Calculated properties

crystal & symmetry & functional & remark & theoretical band-gap energy [eV] & experimental value \\
\hline
Cu3VSe4 & P-43m & hybrid DFT (HSE06) & - & 1.7 & - \\
gold tantalum telluride (Au$_3$TaTe$_4$) & P$\bar{4}$3m & hybrid DFT (HSE06) & - & 1.8 & - \\
zinc beryllium selenide (Zn$_3$BeSe$_4$) & I$\bar{4}$2m & G0W0 with spin-orbit coupling & - & 3.3 & - \\
CaDyTiNbO$_4$N$_2$ & P2$_1$ & DFT (r2SCAN) & 4f levels left out & 2.1 & - \\
Na2Sn2O3 & I213 & hybrid DFT (HSE06) & - & 0.5 & - \\
Be2Nb2O7 & C2 & hybrid DFT (HSE06) & - & 4.3 & - \\
potassium tungsten nitride (KWN$_2$) & P4/nmm & rev-vdW-DF2 & - & 0.0 & - \\
InPSe2S2 & P-4 & DD-r2SCANH with spin-orbit coupling & - & 3.1 & - \\
lead gallium telluride (PbGa$_2$Te$_4$) & I422 & hybrid DFT (HSE06) & - & 1.4 & - \\
KSbO3 & R-3 & hybrid DFT (HSE06) & - & 4.7 & - \\
Cs5SnAs2P & P21/c & hybrid DFT (HSE06) & - & 1.2 & - \\
BaSr3Ti4O12 & I4mm & an optimally tuned hybrid with spin-orbit coupling & - & 3.6 & Ba0.25Sr0.75TiO3 (alloy, Pm-3m): band gap 3.4 eV (film, UV-vis spectrophotometry) \\
Cs$_4$SCl$_2$ & Cmmm & r2SCAN+rVV10 & - & 1.7 & - \\
iron oxide (Fe$_3$O$_4$) & P4$_1$ & r2SCAN+U & - & 1.1 & - \\
Ca$_3$MgB$_8$O$_{16}$ & Pc & GW (G₀W₀@r2SCAN) & - & 8.9 & - \\
wolframite-type MgWO4 & P2/c & r2SCANh & - & 4.7 & optical gap 4.17 eV (at an unstated temperature, by ultraviolet–visible spectroscopy, on a sample made by solid-state reaction) \\
Rb2PtC2 & P4122 & hybrid DFT (HSE06) & - & 1.7 & - \\
MgBeSiO4 & Cmcm & DD-r2SCANH & - & 9.3 & - \\
NaLa3O4 & Pm-3m & DFT (r2SCAN) & - & 0.0 & - \\
cadmium zinc selenide (Cd$_2$ZnSe$_3$) & Imm2 & hybrid DFT (HSE06) & - & 1.7 & Cd2ZnSe3 (alloy, P63mc): band gap 1.99 eV (295 K, photoluminescence) \\
lutetium beryllium iodide (Lu$_6$BeI$_{12}$) & R$\bar{3}$ & hybrid DFT (HSE06) & - & 1.3 & - \\
BaNi2P8 & Imm2 & DFT (r2SCAN) & - & 0.0 & - \\
magnesium zirconium tin selenide (MgZr$_2$SnSe$_6$) & R3 & hybrid DFT (HSE06) & - & 1.0 & - \\
Mg6Cd2SeS7 & P-4m2 & hybrid DFT (HSE06) & - & 2.8 & - \\
thallium yttrium sulfide (TlYS$_4$) & I4/mcm & hybrid DFT (HSE06) & - & 1.9 & - \\
MgAl2SiN4 & P21 & DFT (r2SCAN) & - & 4.4 & - \\
LiGeN & R3m & HSE06+D3 & - & 2.3 & - \\
chalcopyrite CuAlSe$_2$ & I$\bar{4}$2d & hybrid DFT (HSE06) & - & 2.3 & band gap 2.7 eV (chalcopyrite, direct) \\
Ca$_6$BiSbN$_2$ & Fm$\bar{3}$m & hybrid DFT (HSE06) & - & 1.1 & - \\
Mo-Co-Ga compound MoCoGa & F$\bar{4}$3m & hybrid DFT (HSE06) & - & 0.3 & - \\
In-Sn-Bi compound InSnBi$_2$ & P$\bar{4}$m2 & optB88-vdW & - & 0.0 & - \\
indium sulfide (In$_4$S$_5$) & P$\bar{3}$m1 & DFT (PBEsol) & - & 0.0 & In4S5 (phase not stated): band gap 0.9 eV (single crystal, 293 K, p-type, from half-maximum of long-wavelength photoresponse edge, photoconductivity spectral edge) \\